Simulation summary

| formula | space group | system | method | remark | result | measured |
|---|---|---|---|---|---|---|
| TaSe2 | P-6m2 | +3% biaxial strain in the (0001) plane | TASK | - | mean density of states in a window of roughly ±0.4 eV centred on E_F 0.640 states/eV per atom | - |
| hexagonal Hf4GaGeC2 | P-6m2 | - | OFR2 | - | V/N 16 Å³/atom | - |
| trigonal SiGe | P3m1 | - | PET-OMat-S (machine-learned potential) | - | K_0 73 GPa | - |
| HfMnPt2 | P4/mmm | - | DFT (PBEsol) | - | K_0 220 GPa | - |
| CuSe2F | C2221 | - | SG4 | - | V/N 18 Å³/atom | - |
| cubic YSe | Fm-3m | on the lattice of YPo | SOGGA11 | - | calculated E_g 0.0 eV | - |
| orthorhombic BaCa3Se4 | Cmmm | on the lattice of BaCa3S4 | DFT (r2SCAN) | - | G_H 38.14 GPa; Young's modulus E in the Hill approximation 98.00 GPa; ν (Hill average) 0.285; longitudinal wave speed c_L in a polycrystal 5.232 km/s; shear sound speed (polycrystalline) 2.869 km/s | - |
| orthorhombic Cs3SbO4 | Imm2 | - | HLE17 | - | conduction-band effective mass 0.65 mₑ | - |
| Ge3Cl8 | F-43c | - | HSE06+D3(BJ) | - | calculated E_g 4.7 eV | - |
| MoHf2Se3Te3 | P3m1 | on the lattice of MoW2Se3Te3 | hybrid DFT (HSE06) | - | calculated E_g 0.0 eV | - |
| L12 TiPd3 | Pm-3m | -2% biaxial strain in the (111) plane | HSEsol | - | calculated E_g 0.0 eV | - |
| rhombohedral Ag3Ni3Al | R3m | - | EAM (force field) | - | K_0 115 GPa | - |
| hexagonal MgCdCu3Ga | P63mc | - | DFT (PBEsol) | - | calculated E_g 0.0 eV | - |
| Sr2Au3AlGe4 | P-4m2 | -0.8% uniaxial strain along [001] | SevenNet-0 (machine-learned potential) | - | energy relative to the unstrained structure 0.167 meV atom⁻¹; σ (uniaxial, tension positive) -0.305 GPa | - |
| hexagonal SrPdIn | P-62m | - | PET-OMat-S (machine-learned potential) | without LO-TO splitting | ω_max(Γ) 136 cm^-1 | - |
| Nb2SnReSe8 | Cm | +2.25% uniaxial strain along [010], other dimensions held | GAM | - | mean density of states in a window of roughly ±0.4 eV centred on E_F 0.420 states/eV per atom | - |
| orthorhombic Hf2TaPdSi4 | Pmm2 | - | DFT (r2SCAN) | - | mean density of states in a window of roughly ±0.2 eV centred on E_F 0.524 states/eV per atom | - |
| orthorhombic IrF4 | Fdd2 | +1% biaxial strain in the (100) plane, other dimensions held | hybrid DFT (HSE06) | - | calculated E_g 1.8 eV | - |
| Al2SeSCl2 | Pm | +2.4% uniaxial strain along [010] | PBEsol+D3(BJ) | - | hole effective mass m_h* harmonically averaged over directions 1.167 mₑ; median optical excitation energy 7.017 eV; energy relative to the unstrained structure 2.589 meV atom⁻¹; σ (uniaxial, tension positive) 1.627 GPa | - |
| monoclinic BiO2 | C2/c | -3% biaxial strain in the (100) plane | hybrid DFT (HSE06) | - | unit-cell parameter a 12.57 Å; unit-cell edge length b 4.966 Å; unit-cell parameter c 5.506 Å; crystal density 9.719 g/cm3; mean nearest-neighbor separation 2.090 Å; minimum distance from Bi to its nearest neighbors 2.072 Å | BiO2 (C2/c): a = 12.367, b = 5.118, c = 5.567 Å (powder diffraction, on the paper's own axes) |
| cubic Zr2Pt6B | Fm-3m | - | hybrid DFT (HSE06) | without LO-TO splitting | ω_max(Γ) 498 cm^-1 | - |
| monoclinic Au3Cu7 | C2/m | - | PET-OMAD-S (machine-learned potential) | - | wavenumber of the lowest-lying optical phonon at the Brillouin zone centre (negative if imaginary) 65.48 cm^-1 | - |
| Rh4CoAl5 | P4/mmm | - | DFT (PBEsol) | - | formation energy from the elements -1.0 eV atom⁻¹ | - |
| tetragonal Sr2FeTaO6 | P4/mmm | +3% biaxial strain in the (001) plane | rev-vdW-DF2+U | - | calculated E_g 0.2 eV | Sr2FeTaO6 (alloy, Pnma): band gap = 2.08 eV (nanostructure, diffuse reflectance) |